Formula; Symmetry; System; observed; Functional; Remark; net spin moment [μB/atom]
CoPtPdCu; F-43m; -; -; r2SCAN; -; 0.7
NpFe2Si2; I4/mmm; +4.5% isotropic strain within the (001) plane; -; LDA (VWN); -; 0.6
SrMoF6; C2/m; -; -; HSE06; -; 0.2
Fe3Rh5; P4/mmm; -; -; PBEsol; -; 0.9
Sc3FeO6; Cmc21; AFM stacking of FM (001) layers; -; WC; -; 0.0
SmCoGe; P4/nmm; -; -; PBEsol; -; 2.0
V2ReS3Se3; Cm; -; -; r2SCAN+D3(BJ); -; 0.1
Fe6Ga2N; Fm-3m; -; -; HSE06; -; 2.1
Cu2SnO4; C2/m; -; -; HSE06; -; 0.3
AlCo3; Pm-3m; -; -; SCAN; -; 1.1
NiAg2Cu4; R3m; -; -; LDA; -; 0.0
ScFe2Ga4; I4/mmm; -; -; PBEsol; -; 0.5
MnNiSi; P63/mmc; -; MnNiSi (orthorhombic Co2P type, Pnma): saturation moment per atom = 0.837 μB (powder, Faraday method); SOGGA11; -; 0.8
Mn3FeNi12; Im-3m; -; -; N12; -; 1.2
HfV2Te4; C2/m; -; -; r2SCAN; not the ground state; 0.7
RuNiPtIn; F-43m; -; -; optB88-vdW+SOC; -; 0.3
Hf2VS2Se4; P-3m1; uniaxial strain ε = -0.8% along [0001]; -; LDA; -; 0.1
CoNiCl6; R-3m; -; -; r2SCAN+rVV10; -; 0.1
FeBr2; C2/m; on the lattice of MnBr2; unstrained FeBr2 (P-3m1): saturation moment per atom = 1.416 μB (in a saturating field, 4.2 K, magnetization above the metamagnetic transition at 3.15 T); rVV10; -; 0.0
cubic Mn3Ga; Fm-3m; +2% isotropic strain within the (111) plane; Mn3Ga (cubic D0_3, Fm-3m): saturation moment per atom = 0.133 μB (film, 300 K, on V-buffered MgO, possible atomic disorder); r2SCAN; -; 1.0
ZrAlFe3Co; R3m; -; -; PBEsol; not the ground state; 0.0
Pb2Mn2STe3; C2/m; on the lattice of Pb2Cd2STe3; -; r2SCAN; -; 1.2
CoPd3; Pmmn; 90° spin spiral; CoPd3 (phase not stated): saturation moment per atom = 0.85 μB (extrapolated to 0 K and infinite field, magnetic induction); PBEsol; -; 0.0
NbCo2Sn; Fm-3m; -; saturation moment per atom = 0.13 μB (L2_1); PBEsol+SOC; -; 0.4